DFT results

We ran r2SCAN on hexagonal ScMnSi (space group P6̄2m) and found that its calculated VBM–CBM gap is 0.00 eV.
When rhombohedral ordered K₁.₅Li₁.₅P (space group R3̄m) is calculated with AFQMC on cohesion (against r2SCAN), the AFQMC correction to the cohesive energy is 0.04 eV per atom.
When spinel iron orthogermanate is calculated with HSE06, the mean atomic volume is 10.7 Å3/atom. When it is measured, the volume is 10.63 Å³/atom (diffraction).
We ran r2SCAN+rVV10 on orthorhombic RbHo₂Cu₃S₅ (space group Cmcm) and found that its ΔH_f is -1.48 eV per atom.
When orthorhombic HgCd₂Te₂Se (space group Cmc2₁) is calculated with r2SCAN+rVV10, the mean atomic volume is 32.6 Å3/atom.
We ran r2SCAN on the (01-18) surface of Sc3Fe7B2 (space group R-3m) and found that its surface formation energy is 2.35 J/m^2.
We ran AFQMC on the volume (with the RPA's size correction) on Sr3BiN (space group Pm-3m) and found that its bulk modulus K calculated with AFQMC is 47.1 GPa, its V_AFQMC is 28.16 Å3/atom and its volume correction ΔV/V from AFQMC is -1.2 %.
When the (101̄4) facet of rhombohedral calcium cyanate (space group R3c) is calculated with r2SCAN, the surface formation energy is 0.47 J/m^2.
We ran r2SCAN+DMFT at 600 K with a fixed double counting on η-Mo₆Ni₆C and found that its magnetic-ion contribution to the states at the poorer edge of the DMFT gap (0 if there is no gap or a wide band sets it) is 0.00 %.
We ran r2SCAN on the (22-43) surface of V8Ga (space group R-3) and found that its surface formation energy is 2.35 J/m^2.
We ran r2SCAN+rVV10 on HgCd2Te3 (space group Cc) and found that its magnetic moment is 0.00 μB/atom.
When AlOF (space group Pnma) is calculated with diffusion Monte Carlo on cohesion (with LDA's fixed nodes, against r2SCAN), the ΔE_coh (DMC − DFT) is 0.01 eV per atom.
We ran HSE06 on monoclinic Rb₂AsS₃ (space group C2/m) and found that its calculated VBM–CBM gap is 2.90 eV.
When beta-Sr2SiO4 (space group P21/c) is calculated with diffusion Monte Carlo on cohesion (with LDA's fixed nodes, against r2SCAN), the ΔE_coh (DMC − DFT) is -0.05 eV per atom.
When NaCl-type lanthanum bismuthide is calculated with r2SCAN+rVV10, the density ρ is 7.94 g/cm^3, the E_coh is 4.69 eV per atom and the density of states at the Fermi energy is 0.078 per eV per atom.
We ran r2SCAN on cubic CuVO₃ (space group Im3̄) and found that its mean atomic volume is 9.4 Å3/atom.
We ran r2SCAN on hexagonal TaFeB (space group P6̄2m) and found that its bulk modulus B_0 is 263 GPa.
When orthorhombic KLiTiF₆ (space group Pnma) is calculated with r2SCAN, the rigidity modulus is 18 GPa and the modulus of elasticity is 47 GPa.
When tetragonal Cu₂MnI₄ (space group I4̄2m) is calculated with HSEsol, the magnetic moment is 0.00 μB/atom.
We ran PBEsol+DMFT at 600 K with a fixed double counting, paramagnetic on Zr2MoCd (space group Fm-3m) (double counting: fixed, bands: pbesol, kelvin: 600) and found that its band gap of the paramagnetic state from DMFT is 0.0 eV, its DMFT mass enhancement is 1.03, its Sommerfeld parameter γ per f.u. in dynamical mean-field theory (DMFT) is 9.8 mJ/(mol K²), its local magnetic moment at long times in dynamical mean-field theory is 0.11 μ_B and its equal-time local moment from DMFT is 1.691 μ_B.
When the (011) surface of Ca2CdAs2 (space group Cmc21) is calculated with r2SCAN+rVV10 (remark: may be polar), the surface formation energy is 0.93 J/m^2.
When Ruddlesden–Popper Sr₃V₂O₇ (space group I4/mmm) is calculated with r2SCAN+U, the bulk modulus B_0 is 144 GPa.
We ran r2SCAN+rVV10 on tetragonal Ga₂SnTe (space group I4̄2d) and found that its calculated VBM–CBM gap is 0.38 eV.
When the (101̄2) facet of 19H-silicon carbide (space group P3m1) is calculated with r2SCAN (remark: may be polar), the surface formation energy is 3.51 J/m^2. When SiC (phase not stated) is measured, the mean surface energy is 2.8 J/m² (ceramic).